First-principles data

DFT-PBEsol run on titanium dioxide-II finished: volume per atom = 10.1 Å³/atom [experiment: TiO2 (P42/mnm): volume = 10.41 Å³/atom (diffraction)]
revTPSS run on C14 Mn2Ti finished: formation energy = -0.27 eV atom⁻¹ [experiment: formation enthalpy = -86.75 kJ/mol, or -0.2997 eV/atom (298 K, drop calorimetry)]
PW91 run on hexagonal Pt5La (P6/mmm), biaxially strained by -1.5% in the (0001) plane (remark: doubtful) finished: DOS near EF (about ±0.2 eV) = 0.613 states/eV per atom
DFT-PBEsol run on hexagonal ZrN (zirconium nitride) (P63/mmc), uniaxial strain ∥ [0001]: +1%, transverse dimensions constant finished: nearest-neighbor distance averaged over all atoms = 2.320 Å, shortest bond length from N to its first coordination sphere = 2.320 Å, longest N–neighbour distance in the first coordination sphere = 2.320 Å
DFT-r2SCAN run on tetragonal Sb (antimony) (P4/mmm) finished: volume per atom = 29.4 Å³/atom [experiment: Sb (R-3m): volume = 30.21 Å³/atom (299 K, diffraction)]
DFT (LDA) run on Se (P3121), -1% biaxial strain in the (0001) plane finished: volume per atom = 22.6 Å³/atom [experiment: unstrained Se (P3121): volume = 27.26 Å³/atom (diffraction)]
MACE-MPA-0 (machine-learned potential) run on cubic TlSr (Pm-3m), biaxially strained by -1.2% in the (001) plane finished: min. optical phonon freq. at Γ (imag. as negative) = 83.89 cm⁻¹
SevenNet-0 (machine-learned potential) run on rhombohedral CoMnNb2Sb2 (R3m) finished: shear modulus (VRH average) = 32.82 GPa, Young's modulus E in the Hill approximation = 91.84 GPa, elastic tensor component C11 = 200.6 GPa, elastic tensor component C12 = 129.7 GPa, elastic tensor component C13 = 135.5 GPa, elastic tensor component C33 = 169.0 GPa
PET-OMat-S (machine-learned potential) run on orthorhombic Ti2WHfO8 (Cmmm), ε_[100] = -2%, uniaxial finished: volume per atom = 11.4 Å³/atom
DFT-PBEsol run on orthorhombic MoTi2NbC4 (Cmm2) finished: DOS near EF (about ±0.2 eV) = 0.781 states/eV per atom
DFT-PBEsol run on rhombohedral ordered AlAs0.5P0.5 (R3m), biaxially strained by +1.5% in the (11-20) plane finished: theoretical Eg (direct) = 1.981 eV
DFT-PBE run on orthorhombic Al4Pd (Ccce) finished: volume per atom = 17.7 Å³/atom
DFT (LDA) run on As2S3 (arsenic trisulfide), two-dimensional crystal finished: theoretical Eg = 1.01 eV
PET-OMat-S (machine-learned potential) run on tetragonal ordered Ge0.2Si0.8C (I-4m2) finished: compression modulus = 199 GPa
rev-vdW-DF2 run on monoclinic PdPtSe4 (P21/c), ε_[001] = +1%, uniaxial (remark: doubtful: the gap is so narrow that the bands may be crossed or inverted) finished: theoretical Eg = 0.02 eV
DFT (LDA) run on cubic InPdCs (F-43m), P = 1.5 GPa finished: volume per atom = 29.3 Å³/atom
RPBE run on rhombohedral Co3TaLi4O8 (R-3m), uniaxial strain ∥ [0001]: -4.5%, transverse dimensions constant finished: magnetic moment per atom = 0.62 Bohr magnetons per atom
DFT-PBEsol run on c-zirconia finished: min. optical phonon freq. at Γ (imag. as negative) = 246.7 cm⁻¹
DFT-PBE run on tetragonal ordered Cd0.5Hg0.5O (P4/mmm), uniaxial strain ∥ [100]: +2.25%, transverse dimensions constant finished: DOS near EF (about ±0.2 eV) = 0.152 states/eV per atom, ⟨vF⟩ = 3.357 10⁵ m/s, energy difference ΔE with respect to the unstrained lattice = 3.662 meV atom⁻¹, uniaxial stress σ (positive in tension) = 3.600 GPa
DFT-r2SCAN run on cubic Ti2CuS4, biaxially strained by +1% in the (001) plane (remark: doubtful) finished: DOS near EF (about ±0.4 eV) = 0.460 states/eV per atom
MACE-MPA-0 (machine-learned potential) run on tetragonal ordered Hf0.5Zr0.5O2 (I-4m2) finished: compression modulus = 160 GPa
WC run on tetragonal NbVO4 (P-4m2) (remark: doubtful: it includes the strain energy of another functional's geometry) finished: formation energy = -2.45 eV atom⁻¹
DFT-PBE run on HfTiO4 (Pc), +3.6% uniaxial strain along [010] finished: energy difference ΔE with respect to the unstrained lattice = 6.895 meV atom⁻¹
DFT-r2SCAN run on orthorhombic NiCoIrSi6 (Imm2) (remark: doubtful: it includes the strain energy of another functional's geometry) finished: formation energy = -0.46 eV atom⁻¹
vdW-DF-cx run on orthorhombic InSc6YN8 (Cmmm), biaxially strained by +1.5% in the (001) plane finished: volume per atom = 12.2 Å³/atom
PET-MAD-S 1.6 (machine-learned potential) run on cubic Laves phase NaAu2 finished: shear modulus (VRH average) = 27.58 GPa, Young's modulus E in the Hill approximation = 73.64 GPa, elastic tensor component C11 = 99.37 GPa, elastic tensor component C12 = 62.03 GPa, elastic tensor component C44 = 35.82 GPa, Poisson's ratio νH in the Hill approximation = 0.335
DFT (LDA) run on W2Mo2S7Se (P3m1), +2% biaxial strain in the (0001) plane finished: theoretical Eg = 0.21 eV
SevenNet-l3i5 (machine-learned potential) run on MgCo6Si6 (P6/mmm) finished: volume per atom = 12.0 Å³/atom
DFT (LDA) run on Heusler FeCo2Ge (Fm-3m), at 7.5 GPa finished: magnetic moment per atom = 1.29 Bohr magnetons per atom [experiment: FeCo2Ge (Fm-3m) at ambient pressure: saturation moment per atom = 1.525 μB (polycrystal, magnetometry)]
PET-OMat-S (machine-learned potential) run on hexagonal Co3Nb3Ge2Si (P-62m) finished: compression modulus = 188 GPa
DFT (LDA) run on TaW (Pm-3m) (remark: doubtful: it includes the strain energy of another functional's geometry) finished: energy relative to the Cmmm phase = -33.72 meV atom⁻¹
DFT-PBEsol run on K2AgGaF6 (Fm-3m) finished: polycrystalline longitudinal elastic wave velocity vl = 4.285 km/s, polycrystalline shear wave velocity = 1.783 km/s, elastic Debye temperature θD = 241.3 K